Calculated properties

Calculations on YbMg2Bi2 [P-3m1] with r²SCAN+rVV10 yield a rigidity modulus of 27 GPa and a Young's modulus E of 68 GPa.
With r²SCAN+rVV10, we obtain for the (11-20) surface of MgCdTe2 [R3m] an IP of 5.80 eV.
Measurements on HgSe (F-43m) find a volume of 28.07 Å³/atom (diffraction). Calculations on cinnabar-type HgSe with r²SCAN+rVV10 yield a V/N of 26.1 Å3/atom.
Calculations on Li₈CaZn₄ [I4/mmm] with DFT (r2SCAN) yield a bulk modulus K of 29 GPa.
Calculations on tetragonal perovskite KCrF₃ with r²SCAN+U yield an E_form of -2.87 eV atom⁻¹.
With DFT (r2SCAN), we obtain for Ba₂Ti₆O₁₃ [C2/m] a net magnetization of 0.00 Bohr magnetons per atom.
Calculations on Sr2FeAl3O8 [P21] with r²SCAN+U (remark: the magnetic order is undecided) yield a net magnetization of 0.00 Bohr magnetons per atom.
Calculations on Tl₃TaO₄ [Imm2] with r²SCANh yield a net magnetization of 0.00 Bohr magnetons per atom.
Calculations on RaF2 [Fm-3m] with DFT (r2SCAN) yield a net magnetization of 0.00 Bohr magnetons per atom.
With r²SCAN+rVV10, we obtain for NaInS₂ [I4̄2d] a net magnetization of 0.00 Bohr magnetons per atom.
Calculations on Dy₂GeCl₂ [R3̄m] with HSE06+D3 (remark: 4f moments left out) yield a net magnetization of 0.00 Bohr magnetons per atom.
With r²SCAN+U, we obtain for MgV₄O₁₀ [Amm2] (temperature: 300) (remark: without scattering by spins) a maximum directional κ_L at room temperature from the r2SCAN+U phonon Boltzmann transport equation of 3.70 W/m·K, an average κ_L at room temperature without isotope scattering (r2SCAN+U, phonon BTE) of 2.92 W/m·K, a κ_ph,a (300 K, r2SCAN+U BTE) of 3.33 W/m·K and a b-axis κ_L at room temperature from the phonon BTE with r2SCAN+U of 3.70 W/m·K.
With HSE06 with independent particles, at long wavelengths, we obtain for SrCu₂SiSe₄ [I222] a static-limit birefringence Δn(0) at the HSE06 independent-particle level of 0.105 and a HSE06 independent-particle refractive index in the long-wavelength limit of 2.49.
Calculations on HfZr₃N₂(0001) [P3̄m1] with DFT (r2SCAN) yield an electron work function of 4.36 eV.
Calculations on Cd(H2PO2)2 [C2/c] with r²SCAN+D4 yield a static relative permittivity of 5.6.
With DFT (r2SCAN), we obtain for BaRh₂Ga₂ [I4/mmm] a density ρ of 7.91 g/cc, an energy relative to competing phases of 201 meV atom⁻¹, an atomisation energy per atom of 4.25 eV atom⁻¹ and a total DOS at the Fermi energy of 0.51 per eV per atom.
Calculations on RbBiSiS₄(1 0 3̄) [P2₁/c] with DFT (r2SCAN) (remark: perhaps lowered by a distortion) yield a γ_surf of 0.19 J/m^2.
Calculations on pyrochlore Ca₂Sb₂O₇ with DFT (r2SCAN) yield an E_form of -2.33 eV atom⁻¹.
In the lab, Bi2GeTe4 (R-3m) shows a volume of 29.61 Å³/atom (diffraction). With optB86b-vdW, we obtain for Bi₂GeTe₄ [R3̄m] a V/N of 32.4 Å3/atom.
With DFT (r2SCAN), we obtain for SrCu9Zn2 [I41/amd] a bulk modulus K of 108 GPa.
Calculations on Y₄CoCu₃ [Pmm2] with DFT (r2SCAN) yield an E_form of -0.18 eV atom⁻¹.
With hybrid DFT (HSE06), we obtain for ilmenite-type ZnGeO₃ a HSE06 BTE lattice thermal conductivity κ_L in the best-conducting direction at room temperature of 10.21 W/m·K.
Calculations on KCo2N2 [I4/mcm] with DFT-LDA yield a computed band-gap energy of 0.00 eV.
With DFT (r2SCAN), we obtain for Na₂InAlTe₄ [I4̄] a computed minimum direct energy gap of 2.23 eV.